How well do first-principles methods describe CsSb2S4 (P-1)?

Band gap: calculated: G0W0 with spin-orbit coupling 2.12 eV; GW (G0W0@r2SCAN) 2.13 eV; HSE06@PBE 2.22 eV; r2SCAN meta-GGA 1.64 eV; r2SCAN+rVV10 1.43 eV; HSE06+D3 1.75 eV; DFT-LDA 1.29 eV; HSE06 hybrid DFT 1.92 eV; rSCAN 1.65 eV; HSE06 with spin-orbit coupling 1.91 eV; GGA-PBE 1.46 eV; TASK 2.29 eV; DD-r2SCANH with spin-orbit coupling 2.18 eV | experiment: 2.05 eV (optical gap, at an unstated temperature)